Relaxed structures from a DFT study of interstitial Mn in Si3N4 (P31c)

They can include metastable forms and reference structures, such as a clean host or a free molecule. Learned potentials proposed many of the starting structures, and made any amorphous part.

A periodic cell (MnN48Si36, charge +3, net moment 4 μB), relaxed in HSE06 with forces of up to 0.13 eV/Å left:
85
Lattice="3.8763 -6.7139 5.6197 -7.7525 0 5.6197 -3.8763 -6.7139 -5.6197" pbc="T T T"
N -3.868 -6.717 -3.986
N -2.599 -8.87 -2.591
N -6.316 -6.699 -2.605
N -2.601 -4.623 -2.612
N -1.685 -11.116 -1.299
N -5.018 -9.347 -1.292
N -8.774 -6.397 -1.294
N -1.022 -6.414 -1.299
N -5.546 -4.403 -1.295
N -1.163 -2.613 -1.295
Si -3.552 -8.438 -1.177
N -3.865 -6.725 -1.176
Si -5.507 -6.126 -1.188
Si -2.546 -5.584 -1.174
Si -1.368 -10.008 -0.007
Si -6.186 -9.614 -0.042
Si -7.96 -7.275 -0.043
Si -0.22 -7.243 -0.008
Si -5.215 -3.28 -0.013
Si -2.302 -2.888 -0.013
N -2.623 -8.835 0.207
N -6.322 -6.744 0.195
N -2.665 -4.582 0.205
N -1.129 -10.783 1.52
N -1.01 -7.062 1.52
N -5.04 -4.11 1.518
N -1.671 -2.32 1.517
Si 0.326 -11.713 1.636
N -5.672 -9.033 1.566
Si -10.319 -7.859 1.616
Si -2.541 -7.858 1.635
Si -5.514 -7.279 1.615
N -8.72 -7.121 1.564
N -3.873 -6.724 1.637
Si -3.561 -4.995 1.627
Si -1.642 -0.597 1.627
N -3.842 -11.213 2.458
N -0.026 -4.495 2.459
N -7.746 -4.447 2.46
Si -4.079 -12.895 2.788
Si -2.281 -10.547 2.8
Si -5.148 -10.183 2.795
Si -0.228 -6.181 2.799
Si -7.988 -6.093 2.794
Si 1.52 -3.882 2.794
Si -6.171 -3.809 2.789
Si -9.104 -3.429 2.801
Si -1.365 -3.449 2.789
N -6.523 -11.255 3.029
Mn -7.75 -8.962 2.956
N -2.693 -8.867 3.007
N -6.37 -6.743 3.027
N 1.432 -6.664 3.006
N -2.634 -4.611 3.016
N -6.542 -2.129 3.015
N -5.032 -9.34 4.321
N -1.028 -6.426 4.323
N -5.575 -4.412 4.327
Si -6.417 -12.296 4.443
Si -3.551 -8.436 4.445
N -3.881 -6.721 4.44
Si -5.522 -6.135 4.442
Si 2.236 -6.138 4.444
Si -2.54 -5.597 4.432
Si -7.442 -1.717 4.432
N -7.747 -8.957 5.158
N 0.005 -8.957 5.304
N -3.872 -2.243 5.259
Si -6.151 -9.621 5.612
Si -0.22 -7.276 5.605
Si -5.223 -3.265 5.576
N -6.54 -11.295 5.827
N -2.623 -8.832 5.825
N -6.328 -6.743 5.826
N 1.428 -6.743 5.823
N -2.668 -4.584 5.815
N -6.502 -2.114 5.816
N -5.599 -9.026 7.139
N -1.028 -7.011 7.136
Si -2.533 -7.849 7.246
N -3.875 -6.716 7.25
Si -3.535 -5.016 7.235
N -4.975 -4.002 7.184
Si -5.523 -7.302 7.254
N -3.868 -6.709 10.056

A periodic cell (MnN48Si36, charge +2, net moment 5 μB), relaxed in DD-RSH-CAM with forces of up to 0.15 eV/Å left:
85
Lattice="3.8763 -6.7139 5.6197 -7.7525 0 5.6197 -3.8763 -6.7139 -5.6197" pbc="T T T"
N -3.874 -6.715 -3.983
N -2.608 -8.87 -2.587
N -6.32 -6.692 -2.602
N -2.601 -4.628 -2.611
N -1.689 -11.114 -1.283
N -5.027 -9.342 -1.277
N -8.783 -6.398 -1.277
N -1.027 -6.415 -1.284
N -5.551 -4.403 -1.278
N -1.169 -2.609 -1.279
Si -3.56 -8.419 -1.17
N -3.871 -6.725 -1.176
Si -5.498 -6.135 -1.182
Si -2.568 -5.592 -1.17
Si -1.374 -10.004 0.011
Si -6.191 -9.614 -0.023
Si -7.965 -7.271 -0.024
Si -0.225 -7.241 0.013
Si -5.223 -3.275 0.004
Si -2.31 -2.888 0.004
N -2.625 -8.828 0.21
N -6.327 -6.749 0.2
N -2.68 -4.579 0.207
N -1.139 -10.786 1.535
N -1.02 -7.054 1.535
N -5.047 -4.108 1.533
N -1.676 -2.319 1.533
Si 0.318 -11.726 1.64
N -5.674 -9.03 1.583
Si -10.341 -7.848 1.621
Si -2.563 -7.846 1.641
Si -5.503 -7.269 1.621
N -8.727 -7.117 1.585
N -3.879 -6.721 1.637
Si -3.57 -5.011 1.632
Si -1.634 -0.588 1.631
N -3.849 -11.212 2.491
N -0.035 -4.494 2.49
N -7.752 -4.44 2.488
Si -4.085 -12.896 2.807
Si -2.289 -10.542 2.82
Si -5.155 -10.183 2.814
Si -0.235 -6.18 2.82
Si -7.993 -6.083 2.814
Si 1.511 -3.882 2.814
Si -6.176 -3.804 2.806
Si -9.113 -3.425 2.819
Si -1.375 -3.449 2.807
N -6.522 -11.26 3.031
Mn -7.763 -8.933 2.956
N -2.706 -8.867 3.01
N -6.379 -6.739 3.032
N 1.426 -6.656 3.01
N -2.637 -4.614 3.019
N -6.554 -2.128 3.019
N -5.044 -9.335 4.336
N -1.038 -6.424 4.342
N -5.579 -4.409 4.342
Si -6.441 -12.304 4.449
Si -3.56 -8.415 4.449
N -3.89 -6.72 4.444
Si -5.512 -6.141 4.449
Si 2.244 -6.144 4.45
Si -2.566 -5.605 4.438
Si -7.449 -1.696 4.438
N -7.755 -8.954 5.185
N -0.002 -8.954 5.332
N -3.879 -2.241 5.299
Si -6.161 -9.617 5.63
Si -0.226 -7.272 5.624
Si -5.232 -3.267 5.597
N -6.554 -11.289 5.829
N -2.626 -8.823 5.827
N -6.334 -6.746 5.829
N 1.423 -6.748 5.826
N -2.681 -4.58 5.821
N -6.502 -2.107 5.821
N -5.601 -9.023 7.154
N -1.035 -7.009 7.153
Si -3.545 -5.033 7.242
N -4.986 -4.007 7.201
Si -2.556 -7.836 7.251
Si -5.514 -7.291 7.26
N -3.882 -6.714 7.257
N -3.876 -6.707 10.064

A periodic cell (MnN48Si36, charge +1, net moment 4 μB), relaxed in DD-RSH-CAM with forces of up to 0.12 eV/Å left:
85
Lattice="3.8763 -6.7139 5.6197 -7.7525 0 5.6197 -3.8763 -6.7139 -5.6197" pbc="T T T"
N -3.871 -6.712 -3.982
N -2.682 -8.869 -2.594
N -6.325 -6.678 -2.603
N -2.616 -4.613 -2.605
N -1.697 -11.111 -1.287
N -5.046 -9.337 -1.268
N -8.782 -6.405 -1.273
N -1.033 -6.395 -1.271
N -5.556 -4.396 -1.277
N -1.168 -2.613 -1.278
Si -3.578 -8.415 -1.167
N -3.878 -6.716 -1.17
Si -5.504 -6.128 -1.178
Si -2.571 -5.585 -1.169
Si -1.361 -9.991 -0.003
Si -6.191 -9.615 0.004
Si -7.973 -7.267 -0.008
Si -0.224 -7.261 -0.009
Si -5.218 -3.273 0.006
Si -2.307 -2.882 0.006
N -2.626 -8.823 0.206
N -6.329 -6.748 0.203
N -2.685 -4.568 0.21
N -1.152 -10.789 1.527
N -1.015 -7.046 1.526
N -5.047 -4.104 1.535
N -1.684 -2.312 1.537
Si 0.312 -11.723 1.638
N -5.624 -9.022 1.571
Si -10.328 -7.85 1.634
Si -2.556 -7.84 1.636
Si -5.497 -7.268 1.628
N -8.75 -7.075 1.569
N -3.871 -6.715 1.635
Si -3.568 -5.009 1.636
Si -1.629 -0.578 1.635
N -3.864 -11.191 2.505
N -7.758 -4.461 2.503
N -0.038 -4.493 2.5
Si -4.092 -12.874 2.812
Si -2.295 -10.537 2.816
Si -5.186 -10.157 2.84
Mn -7.719 -9.115 2.768
Si -0.232 -6.179 2.813
Si -7.984 -6.127 2.824
Si 1.51 -3.859 2.808
Si -6.185 -3.818 2.81
Si -9.11 -3.432 2.814
Si -1.37 -3.44 2.815
N -6.509 -11.294 3.028
N -2.686 -8.856 3.014
N -6.345 -6.698 3.022
N 1.424 -6.667 3.009
N -2.637 -4.606 3.021
N -6.555 -2.135 3.021
N -1.033 -6.423 4.34
N -5.573 -4.405 4.344
N -5.001 -9.345 4.369
N -3.88 -6.717 4.446
Si -5.505 -6.139 4.45
Si 2.243 -6.14 4.445
Si -2.561 -5.602 4.438
Si -7.449 -1.698 4.441
Si -6.439 -12.307 4.453
Si -3.542 -8.411 4.456
N -7.754 -8.956 5.2
N 0.002 -8.951 5.33
N -3.884 -2.243 5.335
Si -6.173 -9.606 5.616
Si -0.226 -7.269 5.626
Si -5.24 -3.273 5.612
N -6.558 -11.285 5.828
N -2.605 -8.813 5.834
N -6.331 -6.755 5.824
N 1.423 -6.747 5.827
N -2.679 -4.583 5.82
N -6.506 -2.107 5.823
N -5.594 -9.028 7.152
N -1.029 -7.006 7.158
Si -3.551 -5.02 7.245
N -5.034 -4.072 7.176
Si -2.554 -7.832 7.26
Si -5.509 -7.295 7.256
N -3.878 -6.714 7.258
N -3.878 -6.709 10.067

A periodic cell (MnN48Si36, net moment 3 μB), relaxed in DD-RSH-CAM:
85
Lattice="3.8763 -6.7139 5.6197 -7.7525 0 5.6197 -3.8763 -6.7139 -5.6197" pbc="T T T"
N -3.866 -6.733 -3.98
N -2.679 -8.876 -2.583
N -6.312 -6.685 -2.604
N -2.617 -4.618 -2.605
N -1.71 -11.123 -1.258
N -5.053 -9.345 -1.256
N -8.768 -6.418 -1.26
N -1.025 -6.393 -1.26
N -5.539 -4.388 -1.284
N -1.19 -2.604 -1.285
Si -3.58 -8.424 -1.16
N -3.867 -6.72 -1.176
Si -5.484 -6.122 -1.19
Si -2.563 -5.592 -1.169
Si -1.354 -9.991 0.005
Si -6.192 -9.655 0.041
Si -0.223 -7.265 0.004
Si -7.932 -7.248 0.036
Si -5.224 -3.273 0.009
Si -2.312 -2.889 0.009
N -2.623 -8.823 0.213
N -6.301 -6.708 0.19
N -2.694 -4.573 0.208
N -1.149 -10.806 1.533
N -1.031 -7.037 1.532
N -5.045 -4.093 1.542
N -1.691 -2.325 1.543
Si 0.316 -11.747 1.637
N -5.54 -9.045 1.564
Si -10.291 -7.877 1.628
Si -2.577 -7.834 1.638
Si -5.545 -7.293 1.628
N -8.779 -6.987 1.561
N -3.894 -6.717 1.64
Si -3.576 -5.021 1.635
Si -1.618 -0.589 1.636
Mn -7.763 -8.96 2.24
N -3.851 -11.209 2.528
N -0.033 -4.495 2.53
N -7.754 -4.444 2.529
Si -4.084 -12.893 2.826
Si -2.289 -10.537 2.814
Si -5.18 -10.176 2.837
Si -0.23 -6.184 2.814
Si -7.984 -6.11 2.836
Si 1.526 -3.861 2.837
Si -6.179 -3.805 2.827
Si -9.118 -3.429 2.813
Si -1.373 -3.449 2.829
N -6.485 -11.311 3.036
N -2.691 -8.859 3.016
N -6.347 -6.674 3.033
N 1.425 -6.673 3.015
N -2.636 -4.623 3.016
N -6.566 -2.124 3.015
N -1.032 -6.445 4.335
N -5.024 -9.349 4.362
N -3.887 -6.724 4.443
Si -2.56 -5.624 4.428
N -5.569 -4.385 4.361
Si -7.469 -1.69 4.428
Si -6.426 -12.318 4.458
Si -3.562 -8.417 4.451
Si -5.506 -6.121 4.458
Si 2.243 -6.14 4.451
N -7.755 -8.954 5.271
N -0.002 -8.955 5.34
N -3.88 -2.24 5.406
Si -6.182 -9.607 5.625
Si -0.223 -7.274 5.629
Si -5.269 -3.245 5.661
N -6.557 -11.291 5.832
N -2.615 -8.813 5.827
N 1.427 -6.763 5.828
N -6.33 -6.749 5.831
N -2.658 -4.625 5.808
N -6.554 -2.104 5.807
N -5.58 -9.021 7.152
N -1.022 -7.019 7.162
Si -3.545 -4.978 7.247
N -5.072 -4.118 7.181
Si -2.562 -7.823 7.255
Si -5.496 -7.281 7.257
N -3.87 -6.699 7.259
N -3.882 -6.705 10.063

A periodic cell (MnN48Si36, charge -2, net moment 3 μB), relaxed in DD-RSH-CAM with forces of up to 0.18 eV/Å left:
85
Lattice="3.8763 -6.7139 5.6197 -7.7525 0 5.6197 -3.8763 -6.7139 -5.6197" pbc="T T T"
N -3.866 -6.747 -3.939
N -2.684 -8.836 -2.67
N -6.294 -6.678 -2.586
N -2.65 -4.623 -2.556
N -2.088 -11.004 -1.308
N -4.987 -9.358 -1.282
N -0.99 -6.434 -1.257
N -1.115 -2.721 -1.251
Si -3.484 -8.449 -1.172
N -8.692 -6.449 -1.242
Si -5.461 -6.148 -1.17
Si -2.544 -5.606 -1.164
N -5.582 -4.408 -1.2
N -3.843 -6.739 -1.144
N -0.214 -11.607 -0.186
Si -1.236 -10.139 -0.01
Si -6.109 -9.634 0.006
Si -7.903 -7.374 -0.044
Si -0.175 -7.321 0.035
Si -5.193 -3.258 0.019
Si -2.281 -2.908 0.011
N -2.52 -8.799 0.192
N -6.283 -6.795 0.212
N -2.665 -4.592 0.232
Mn -8.828 -4.975 0.448
Si 0.301 -11.716 1.506
N -5.525 -9.044 1.538
N -8.735 -7.027 1.503
N -5.019 -4.122 1.531
N -1.701 -2.309 1.538
Si -2.493 -7.86 1.623
Si -10.322 -7.823 1.589
Si -5.454 -7.319 1.646
N -0.972 -7.031 1.559
Si -1.604 -0.573 1.646
N -1.151 -10.694 1.694
N -3.834 -6.731 1.657
Si -3.538 -5.034 1.651
N -7.78 -4.519 2.425
N -0.057 -4.473 2.353
N -3.863 -11.171 2.606
Si 1.489 -3.815 2.748
Si -0.153 -6.14 2.814
Si -6.178 -3.862 2.779
Si -9.167 -3.45 2.819
Si -1.344 -3.44 2.792
Si -4.067 -12.866 2.853
Si -2.289 -10.499 2.886
Si -5.218 -10.14 2.865
Si -7.946 -6.221 2.85
N -6.494 -11.3 3.007
N -2.648 -8.814 3.046
N -6.292 -6.684 3.018
N -2.626 -4.589 3.036
N -6.518 -2.198 2.975
N 1.486 -6.59 3.06
N -5.013 -9.18 4.307
N -0.982 -6.384 4.346
N -5.592 -4.417 4.325
Si -3.527 -8.354 4.44
Si -7.419 -1.757 4.393
Si -6.625 -12.222 4.52
N -3.838 -6.665 4.454
Si -5.483 -6.15 4.47
Si -2.512 -5.577 4.451
Si 2.394 -5.935 4.583
N -7.678 -8.985 5.349
N 0.032 -8.944 5.336
N -3.824 -2.318 5.313
Si -0.159 -7.237 5.628
Si -5.213 -3.305 5.608
Si -6.081 -9.613 5.675
N -2.591 -8.801 5.827
N -2.622 -4.583 5.839
N -6.452 -2.114 5.786
N -6.296 -6.731 5.853
N 1.465 -6.724 5.854
N -5.035 -4.108 7.133
N -5.497 -8.944 7.228
N -0.984 -7.011 7.171
N -3.826 -6.689 7.214
Si -2.528 -7.82 7.263
Si -5.467 -7.227 7.322
Si -3.535 -5 7.254
N -3.851 -6.853 9.884

A periodic cell (MnN48Si36, charge -3, net moment 2 μB), relaxed in DD-RSH-CAM with forces of up to 0.28 eV/Å left:
85
Lattice="3.8763 -6.7139 5.6197 -7.7525 0 5.6197 -3.8763 -6.7139 -5.6197" pbc="T T T"
N -3.874 -6.738 -3.937
N -2.694 -8.821 -2.688
N -6.284 -6.671 -2.594
N -2.644 -4.629 -2.536
N -2.126 -10.982 -1.31
N -4.984 -9.354 -1.283
N -8.665 -6.459 -1.258
Si -3.475 -8.446 -1.18
N -0.981 -6.452 -1.245
Si -5.456 -6.148 -1.173
Si -2.53 -5.611 -1.158
N -5.58 -4.409 -1.203
N -1.112 -2.735 -1.244
N -3.837 -6.739 -1.141
N -0.271 -11.624 -0.21
Si -1.225 -10.139 -0.014
Si -6.107 -9.627 0.009
Si -7.899 -7.356 -0.042
Si -0.153 -7.352 0.035
Si -5.199 -3.26 0.017
Si -2.281 -2.913 0.009
N -2.506 -8.786 0.185
N -6.265 -6.806 0.211
N -2.659 -4.596 0.241
Mn -8.989 -5.039 0.452
Si 0.32 -11.704 1.47
N -5.522 -9.049 1.543
N -8.701 -7.054 1.529
N -5.02 -4.121 1.532
N -1.713 -2.301 1.538
Si -2.485 -7.859 1.623
Si -10.312 -7.792 1.57
N -0.964 -7.035 1.556
Si -1.604 -0.563 1.636
N -1.149 -10.69 1.694
Si -5.448 -7.323 1.651
N -3.828 -6.73 1.66
Si -3.539 -5.032 1.651
N -0.066 -4.462 2.341
N -7.771 -4.526 2.455
N -3.865 -11.168 2.601
Si 1.481 -3.799 2.741
Si -0.158 -6.129 2.804
Si -6.183 -3.863 2.782
Si -9.159 -3.465 2.813
Si -1.35 -3.43 2.789
Si -4.061 -12.865 2.851
Si -2.288 -10.501 2.881
Si -5.228 -10.149 2.883
Si -7.941 -6.217 2.856
N -6.503 -11.31 3.009
N -2.642 -8.812 3.045
N -6.281 -6.677 3.02
N -2.628 -4.585 3.038
N -6.515 -2.196 2.971
N 1.478 -6.563 3.055
N -5.014 -9.176 4.304
N -0.983 -6.379 4.34
N -5.576 -4.411 4.327
Si -3.531 -8.359 4.436
Si -7.427 -1.757 4.386
N -3.834 -6.664 4.452
Si -5.478 -6.146 4.473
Si -2.513 -5.574 4.453
Si -6.646 -12.239 4.55
Si 2.376 -5.926 4.571
N 0.029 -8.948 5.332
N -3.817 -2.31 5.316
N -7.634 -9.014 5.374
Si -0.165 -7.241 5.625
Si -5.208 -3.29 5.607
Si -6.003 -9.685 5.728
N -2.582 -8.787 5.821
N 1.453 -6.724 5.845
N -2.623 -4.578 5.837
N -6.447 -2.099 5.777
N -6.288 -6.723 5.857
N -5.038 -4.1 7.131
N -0.984 -7.009 7.165
N -3.829 -6.682 7.203
N -5.51 -8.922 7.273
Si -2.532 -7.815 7.261
Si -5.47 -7.223 7.331
Si -3.536 -4.995 7.256
N -3.881 -6.866 9.854

A periodic cell (MnN48Si36, charge -4, net moment 1 μB), relaxed in DD-RSH-CAM with forces of up to 0.20 eV/Å left:
85
Lattice="3.8763 -6.7139 5.6197 -7.7525 0 5.6197 -3.8763 -6.7139 -5.6197" pbc="T T T"
N -3.935 -6.766 -3.925
N -2.694 -8.803 -2.705
N -6.304 -6.681 -2.594
N -2.622 -4.674 -2.556
N -2.155 -10.963 -1.308
N -4.985 -9.35 -1.295
N -8.707 -6.502 -1.302
N -1.122 -2.744 -1.295
Si -3.47 -8.447 -1.19
N -0.973 -6.483 -1.242
Si -5.457 -6.15 -1.182
Si -2.515 -5.63 -1.169
N -5.568 -4.41 -1.219
N -3.839 -6.744 -1.14
N -0.301 -11.637 -0.235
Si -7.908 -7.318 -0.057
Si -1.209 -10.136 -0.026
Si -6.106 -9.61 0.007
Si -0.136 -7.373 0.038
Si -5.207 -3.264 0.008
Si -2.277 -2.923 -0.041
N -2.502 -8.783 0.179
N -6.259 -6.804 0.207
N -2.656 -4.603 0.225
Mn -9.195 -5.053 0.832
Si 0.273 -11.738 1.445
N -5.513 -9.05 1.544
Si -10.332 -7.765 1.547
N -8.694 -7.051 1.527
N -5.006 -4.116 1.525
N -1.744 -2.323 1.515
Si -2.477 -7.86 1.617
Si -5.44 -7.326 1.645
N -0.955 -7.035 1.558
Si -3.533 -5.033 1.64
Si -1.647 -0.588 1.629
N -1.169 -10.697 1.682
N -3.82 -6.73 1.658
N -0.064 -4.449 2.323
N -7.725 -4.55 2.506
N -3.868 -11.169 2.596
Si 1.483 -3.781 2.742
Si -9.165 -3.484 2.696
Si -4.079 -12.866 2.843
Si -0.156 -6.113 2.797
Si -6.164 -3.863 2.786
Si -1.353 -3.427 2.776
Si -2.294 -10.505 2.872
Si -5.224 -10.146 2.903
Si -7.916 -6.23 2.874
N -2.641 -8.812 3.041
N -6.261 -6.697 3.026
N 1.482 -6.533 3.049
N -2.624 -4.584 3.032
N -6.505 -2.197 2.966
N -6.484 -11.309 3.05
N -5.018 -9.156 4.302
N -0.985 -6.37 4.33
N -5.541 -4.402 4.33
Si -3.536 -8.359 4.434
Si -7.444 -1.767 4.374
N -3.825 -6.66 4.458
Si -5.466 -6.139 4.472
Si -2.512 -5.564 4.456
Si -6.579 -12.274 4.645
Si 2.378 -5.921 4.564
N 0.022 -8.956 5.307
N -3.812 -2.286 5.321
N -7.602 -9.026 5.387
Si -0.174 -7.249 5.608
Si -5.196 -3.274 5.613
Si -5.947 -9.742 5.768
N -2.577 -8.781 5.813
N 1.435 -6.728 5.833
N -2.617 -4.561 5.84
N -6.457 -2.107 5.775
N -6.29 -6.691 5.855
N -0.99 -7.007 7.144
N -5.021 -4.082 7.142
N -3.809 -6.651 7.212
N -5.473 -8.848 7.255
Si -2.535 -7.813 7.259
Si -5.455 -7.171 7.324
Si -3.51 -4.97 7.288
N -3.875 -6.87 9.878

A periodic cell (MnN48Si36, charge +3, net moment 2 μB), relaxed in DD-RSH-CAM with forces of up to 0.10 eV/Å left:
85
Lattice="3.8763 -6.7139 5.6197 -7.7525 0 5.6197 -3.8763 -6.7139 -5.6197" pbc="T T T"
N -3.871 -6.716 -3.948
N -2.614 -8.869 -2.571
N -6.316 -6.687 -2.589
N -2.604 -4.63 -2.594
N -1.687 -11.114 -1.286
N -5.019 -9.34 -1.271
N -8.785 -6.396 -1.276
N -1.036 -6.407 -1.278
N -5.552 -4.408 -1.276
N -1.17 -2.606 -1.28
Si -5.509 -6.134 -1.162
Si -3.555 -8.425 -1.148
N -3.872 -6.723 -1.066
Si -2.563 -5.581 -1.146
Si -1.363 -10.016 0.01
Si -6.197 -9.613 -0.033
Si -7.98 -7.271 -0.02
Si -0.218 -7.247 -0.009
Si -5.22 -3.268 -0.01
Si -2.303 -2.871 0.005
N -2.613 -8.832 0.226
N -6.334 -6.754 0.216
N -2.682 -4.565 0.226
N -1.13 -10.79 1.535
N -1.001 -7.062 1.528
N -5.055 -4.096 1.529
N -1.671 -2.306 1.534
Si 0.325 -11.731 1.649
N -5.688 -9.037 1.58
Si -10.344 -7.855 1.63
Si -5.562 -7.295 1.643
N -8.733 -7.132 1.589
Si -1.631 -0.577 1.64
Si -2.506 -7.883 1.658
N -3.878 -6.721 1.728
Si -3.568 -4.942 1.651
N -3.855 -11.216 2.49
N -0.029 -4.49 2.485
N -7.765 -4.446 2.489
Si -4.085 -12.901 2.81
Si -2.286 -10.571 2.813
Si -5.165 -10.191 2.808
Si -0.216 -6.176 2.808
Si -8.015 -6.092 2.811
Si 1.513 -3.879 2.815
Si -6.196 -3.798 2.799
Si -9.12 -3.422 2.819
Si -1.354 -3.428 2.803
N -6.534 -11.26 3.031
Mn -7.805 -9.031 2.964
N -2.688 -8.888 3.014
N -6.394 -6.727 3.035
N 1.44 -6.648 3.001
N -2.627 -4.585 3.022
N -6.565 -2.124 3.009
N -5.035 -9.346 4.33
N -3.886 -6.718 4.308
N -1.028 -6.42 4.328
N -5.585 -4.401 4.334
Si -3.554 -8.451 4.436
Si -5.543 -6.121 4.432
Si -2.53 -5.582 4.42
Si -7.45 -1.694 4.435
Si -6.443 -12.306 4.453
Si 2.249 -6.144 4.451
N -7.753 -8.957 5.163
N 0.001 -8.948 5.331
N -3.882 -2.238 5.289
Si -6.159 -9.623 5.622
Si -0.22 -7.266 5.622
Si -5.237 -3.257 5.591
N -6.556 -11.291 5.834
N -2.621 -8.81 5.815
N -6.322 -6.752 5.815
N 1.428 -6.746 5.83
N -2.69 -4.584 5.807
N -6.505 -2.103 5.821
N -5.611 -9.024 7.148
N -1.033 -7.008 7.149
Si -2.552 -7.833 7.244
N -3.882 -6.71 7.186
Si -3.544 -5.029 7.232
N -4.976 -3.987 7.202
Si -5.512 -7.296 7.25
N -3.876 -6.707 10.053

A periodic cell (MnN48Si36, charge +3, net moment 4 μB), relaxed in DD-RSH-CAM with forces of up to 0.11 eV/Å left:
85
Lattice="3.8763 -6.7139 5.6197 -7.7525 0 5.6197 -3.8763 -6.7139 -5.6197" pbc="T T T"
N -3.866 -6.719 -3.991
N -2.603 -8.868 -2.594
N -6.308 -6.694 -2.609
N -2.596 -4.636 -2.617
N -1.684 -11.114 -1.296
N -5.012 -9.338 -1.288
N -8.772 -6.4 -1.29
N -1.031 -6.414 -1.293
N -5.541 -4.414 -1.291
N -1.164 -2.614 -1.293
Si -3.546 -8.417 -1.172
Si -5.49 -6.143 -1.185
Si -2.567 -5.59 -1.169
N -3.864 -6.726 -1.137
Si -1.37 -10.01 0.001
Si -6.18 -9.591 -0.039
Si -7.96 -7.267 -0.031
Si -0.239 -7.256 -0.009
Si -5.196 -3.292 -0.016
Si -2.295 -2.891 -0.005
N -2.616 -8.823 0.213
N -6.314 -6.753 0.201
N -2.678 -4.582 0.212
N -1.13 -10.793 1.522
N -1.011 -7.058 1.526
N -5.04 -4.11 1.524
N -1.665 -2.317 1.52
Si 0.325 -11.735 1.63
N -5.67 -9.031 1.575
Si -10.338 -7.851 1.61
Si -5.513 -7.276 1.63
N -8.725 -7.121 1.571
Si -3.56 -4.994 1.643
Si -1.623 -0.586 1.621
Si -2.541 -7.858 1.651
N -3.873 -6.722 1.768
N -3.843 -11.22 2.477
N -0.023 -4.49 2.476
N -7.753 -4.444 2.475
Si -4.073 -12.904 2.796
Si -2.276 -10.568 2.803
Si -5.154 -10.196 2.791
Si -0.214 -6.176 2.794
Si -8.01 -6.086 2.799
Si 1.522 -3.876 2.803
Si -6.183 -3.799 2.782
Si -9.114 -3.429 2.806
Si -1.354 -3.434 2.793
Mn -7.773 -8.952 2.933
N -6.52 -11.272 3.01
N -2.692 -8.885 3.009
N -6.386 -6.734 3.03
N 1.447 -6.651 2.984
N -2.621 -4.601 3.02
N -6.559 -2.123 2.994
N -5.042 -9.352 4.322
N -1.012 -6.428 4.324
N -5.578 -4.396 4.326
Si -6.431 -12.312 4.431
Si -3.546 -8.5 4.445
N -3.88 -6.721 4.441
Si -5.58 -6.107 4.441
Si 2.256 -6.142 4.433
Si -2.486 -5.561 4.434
Si -7.448 -1.697 4.419
N -7.752 -8.961 5.172
N 0.012 -8.959 5.318
N -3.872 -2.237 5.288
Si -6.167 -9.634 5.616
Si -0.2 -7.279 5.611
Si -5.23 -3.25 5.584
N -6.552 -11.302 5.814
N -2.607 -8.84 5.815
N -6.343 -6.751 5.815
N 1.441 -6.751 5.81
N -2.665 -4.567 5.808
N -6.502 -2.1 5.802
N -5.6 -9.03 7.134
N -1.022 -7.012 7.133
N -3.876 -6.716 7.106
Si -2.532 -7.845 7.227
Si -5.521 -7.305 7.234
Si -3.539 -5.017 7.217
N -4.978 -4 7.182
N -3.868 -6.709 10.003
